Calculated properties

## Li15Mg9Pd11AgSn12 [P3m1]
r²SCAN+rVV10 results
energy above the convex hull of competing phases: -3 meV atom⁻¹
cohesive energy Ec: 3.38 eV/atom
DOS at the Fermi level: 0.27 per eV per atom

## cubic AuAgLi2 [Fm-3m]
DFT-PBEsol results
atomic volume: 14.6 Å³/atom

## rhombohedral TiHgO3 [R-3]
r²SCANh results
atomic volume: 12.2 Å³/atom

## rhombohedral CuLa5GeS4 [R3m]
r²SCAN, from the optical spectrum results
free-carrier plasma energy: 2.98 eV

## BaSrBiI [R3m], temperature: 300
Boltzmann equation in r²SCAN+rVV10 results
mean κ_lat at T = 300 K obtained by solving the phonon Boltzmann equation with r2SCAN force constants: 1.04 W/m-K
lowest directional κL at 300 K (r2SCAN, phonon BTE): 0.78 W/m-K
highest-to-lowest directional ratio of lattice thermal conductivity κl at 300 K obtained by solving the BTE with r2SCAN force constants: 1.49
r2SCAN BTE mode-averaged phonon linewidth normalized by frequency at 300 K: 2.96 %
fraction of the phonon thermal conductivity carried by interband tunneling at 300 K (r2SCAN BTE): 5.29 %

## hexagonal AlB2 [P6/mmm]
DFT-r2SCAN results
formation energy from the elements: -0.05 eV/atom
expt.: formation enthalpy = -67 kJ/mol (hexagonal)

## BiInS2 [Cmcm]
r²SCAN+rVV10, with independent particles results
k (film, λ = 193 nm): 1.85
film refractive index at 193 nm: 1.62

## TbFeO3 [R3c]
r²SCAN+U results
bulk modulus: 152 GPa
expt.: TbFeO3 (orthorhombic perovskite, Pnma): bulk modulus = 181 GPa (powder, synchrotron XRD in diamond anvil cell)